Computed values

Task: estimate the DFT (PBEsol) result for Al1 Ga1 O6 Y2 (P21/c, #14).
Answer: volume 11 Å³ per atom

Q: What does DFT (PBEsol) give for β-Ti3Au (Pm-3n, #223)?
A: The volume is 16 Å³ per atom.
In the lab, it shows a volume of 16.54 Å³/atom (diffraction).

Task: estimate the r2SCAN+SOC result for AuCu3In2 (Amm2).
Answer: volume 16 Å³ per atom

Q: What does DFT (PBEsol) give for zinc-blende aluminum nitride (-1.5% uniaxial strain along [111])?
A: The volume is 10 Å³ per atom.
Experimentally, unstrained AlN (P63mc) has a volume of 10.43 Å³/atom (diffraction).

Task: estimate the DFT (PBEsol) result for MnCo2Ge (Fm-3m) (at 10 GPa).
Answer: volume 11 Å³ per atom

Q: What does r2SCAN meta-GGA give for Mg1 Pb1 Se2 (P-3m1, #164)?
A: The volume is 25 Å³ per atom.

Task: estimate the DFT-LDA result for Al1 B2 N3 (Cm, #8) (at 8 GPa).
Answer: volume 8 Å³ per atom

Q: What does GFN1-xTB (tight binding) give for Al3 As6 Ga2 Sb1 (P3m1, #156)?
A: The volume is 24 Å³ per atom.

Q: What does r2SCAN meta-GGA give for RbTlCuAuI4 (C2) (-1% uniaxial strain along [100])?
A: The volume is 40 Å³ per atom.

Task: estimate the DFT (PBEsol) result for PbCd3TeSSe2 (Cm).
Answer: volume 29 Å³ per atom

Task: estimate the r2SCAN meta-GGA result for Mg3 S2 Te2 Zn1 (C2, #5).
Answer: volume 27 Å³ per atom

Q: What does r2SCAN meta-GGA give for Ta4CN (P-3m1)?
A: The volume is 14 Å³ per atom.

Task: estimate the HSE06 hybrid DFT result for PdNiSn4 (R-3m).
Answer: volume 21 Å³ per atom

Q: What does DFT-LDA give for Al1 B1 N2 (Cm, #8) (at 4.5 GPa)?
A: The volume is 9 Å³ per atom.

Q: What does r2SCAN meta-GGA give for AgCu6In (P-6m2)?
A: The volume is 13 Å³ per atom.

Task: estimate the optB88-vdW result for Mg2 Pb1 Sb4 Si1 (I-4, #82) (+0.8% biaxial strain in the (001) plane).
Answer: volume 34 Å³ per atom

Q: What does DFT (PBEsol) give for Mg1 Rh1 Zr2 (P4mm, #99) (at 4.5 GPa)?
A: The volume is 18 Å³ per atom.

Task: estimate the LDA+U result for As2 Bi1 H3 Sr3 Zn3 (R3, #146).
Answer: volume 18 Å³ per atom

Q: What does DFT-LDA give for Bi2 S2 Se1 (R3m, #160)?
A: The volume is 25 Å³ per atom.

Q: What does HSE06 hybrid DFT give for Al6 Fe1 Ga2 (P-62m, #189)?
A: The volume is 16 Å³ per atom.

Q: What does PET-OMAD-S (machine-learned potential) give for InGa6P7 (R3m)?
A: The volume is 21 Å³ per atom.

Task: estimate the DFT (PBEsol) result for CdSiPBi (I212121).
Answer: volume 26 Å³ per atom

Task: estimate the SCAN+rVV10 result for Al3 Ge3 Ni4 Ta2 (I4/mmm, #139).
Answer: volume 13 Å³ per atom

Q: What does DFT-LDA give for Al1 Br1 Cs2 F5 Na1 (I4mm, #107)?
A: The volume is 19 Å³ per atom.

Task: estimate the r2SCAN+rVV10 result for Co1 Cu1 Pd8 (Cmmm, #65).
Answer: volume 14 Å³ per atom

Task: estimate the HSE06 hybrid DFT result for Au1 Ta2 Zn1 (P4/mmm, #123).
Answer: volume 17 Å³ per atom

Q: What does PET-OMAD-S (machine-learned potential) give for Ge1 Si2 (I-4m2, #119)?
A: The volume is 21 Å³ per atom.

Task: estimate the PET-OMAD-S (machine-learned potential) result for Pd1 Si1 V6 (Pm-3, #200).
Answer: volume 13 Å³ per atom

Q: What does r2SCAN meta-GGA give for Ta5Pt (C2/m) (+1.5% biaxial strain in the (100) plane)?
A: The volume is 18 Å³ per atom.

Q: What does WC give for Ag1 Al1 Cu2 (I4/mmm, #139)?
A: The volume is 14 Å³ per atom.

Task: estimate the SOGGA result for Cu3 Ni2 Zr1 (P6/mmm, #191).
Answer: volume 13 Å³ per atom

Task: estimate the PET-MAD-S 1.6 (machine-learned potential) result for HfTi2In (P4/mmm).
Answer: volume 19 Å³ per atom